First-principles data

MACE-MPA-0 (machine-learned potential) run on Hf4 O4 Ti3 Zr1 [Cm] finished: volume = 14 Å^3/atom
SevenNet-l3i5+D3(BJ) (machine-learned potential) run on Al3 In2 P5 [R3m], (10-10) biaxial strain, ε = -0.75% finished: volume = 22 Å^3/atom
DFT-LDA run on Cl6 Ge1 Mn2 [C2/m], 90° spiral magnetic order finished: maximum spin magnetic moment on a single atom = 4.354 Bohr magnetons, energy relative to the solution from a ferromagnetic initial guess = -28.14 meV per Mn atom
HSE06 hybrid DFT run on As1 P3 Zr4 [Pm-3m] (remark: doubtful) finished: mean density of states in a window of roughly ±0.2 eV centred on EF = 0.353 states/eV per atom
TASK run on C9 Cl5 N1 [P-1] (remark: doubtful) finished: me* = 4.11 mₑ
DFT (PBE) run on Mg2BeCo5B2 [P4/mbm] finished: maximum spin magnetic moment on a single atom = 0.000 Bohr magnetons
r2SCAN meta-GGA run on filled skutterudite CaOs4Sb12 finished: computed band gap Eg = 0.0 eV
DFT-LDA run on Ni2 Pd2 Sn3 [Amm2] finished: computed band gap Eg = 0.0 eV
PET-OMat-S (machine-learned potential) run on Bi8 Ni3 Pd1 Ru4 [P-3m1] finished: formation energy from the elements = 0.2 eV/atom
r2SCAN meta-GGA run on N8 Nb5 Ta3 [P-6m2], P-6m2 configuration, 19% heteroatomic pairs finished: volume = 11 Å^3/atom
rev-vdW-DF2 run on InGa2TeSe2 [P3m1], +1% biaxial strain in the (0001) plane finished: energy relative to the unstrained structure = 1.336 meV atom⁻¹, mean in-plane stress σ∥ (positive = tensile) = 0.789 GPa
DFT (PBEsol) run on C4 Mo1 Si2 Ta1 [P3m1], P3m1 configuration, 40% heteroatomic pairs finished: volume = 12 Å^3/atom
DFT (PBEsol) run on Ta4V3CrFe4 [P2/m] finished: formation energy from the elements = -0.2 eV/atom
HSE06 hybrid DFT run on Rb2LaYTe4 [P2/m] (remark: doubtful: it includes the strain energy of another functional's geometry) finished: formation energy from the elements = -1.7 eV/atom
DFT (PBEsol) run on K2Mg2SbBi [P4mm] finished: directionally averaged hole effective mass (harmonic mean) = 0.482 mₑ, polycrystalline shear modulus in the Voigt-Reuss-Hill approximation = 14.52 GPa, Young's modulus (Voigt–Reuss–Hill average) = 36.08 GPa, elastic tensor component C11 = 54.01 GPa, elastic tensor component C12 = 7.21 GPa
OFR2 run on Ga2 Ru1 Zr6 [P-62m] finished: volume = 20 Å^3/atom
DFT (PBEsol) run on Br2 Cl1 Cs2 Hg2 I3 [Pm], +1.6% [001] uniaxial strain, lateral dimensions fixed (remark: doubtful) finished: directionally averaged hole effective mass (harmonic mean) = 2.087 mₑ
optB88-vdW run on Na2ScCrO4 [P2/m] finished: computed band gap Eg = 1.5 eV
HSE06+D3 run on delta-GaSe [P63mc], +2.4% uniaxial strain along [1-100], other dimensions held finished: computed band gap Eg = 1.7 eV [observed: GaSe (P63mc): band gap = 3.5 eV (film, 1 layer, 77 K, scanning tunnelling spectroscopy)]
r2SCAN+D3(BJ) run on C6H3Cl3 [C2/c], ε_biax = -2.4% in the (001) plane, all other strains zero finished: computed lowest direct bandgap = 3.834 eV
SevenNet-l3i5 (machine-learned potential) run on Cu1 Ge1 P2 [I-42d] finished: compression modulus = 92 GPa
HSE06+D3(BJ) run on C18H12N4 [P-1] (remark: doubtful) finished: directionally averaged hole effective mass (harmonic mean) = 0.768 mₑ
r2SCAN-L run on Ca3 Mo1 O9 Y2 [P-3m1] finished: computed band gap Eg = 2.2 eV
PBEsol+SOC run on Mo1 Pt3 Si2 [P4/mmm] finished: mean density of states in a window of roughly ±0.2 eV centred on EF = 0.632 states/eV per atom